Calculated properties

defect chalcopyrite CdGa₂Se₄, (110) plane strained biaxially by -0.75%
functional: r2SCAN
mean atomic volume: 25.8 Å³/atom
experiment: unstrained CdGa2Se4 (I-4): volume = 25.28 Å³/atom (diffraction)

MoReS₃Se (P3m1)
functional: LDA
mean atomic volume: 17.5 Å³/atom

hafnium tin oxide Hf₃SnO₈ (Amm2), +1.5% strain applied along the [001] axis
functional: PBE
energy relative to the unstrained structure: 1.559 meV per atom
stress along the uniaxial loading direction (positive for tension): 3.192 GPa

BaAl4Si3 (P4/mmm)
functional: PBE
formation energy from the elements: -0.11 eV atom⁻¹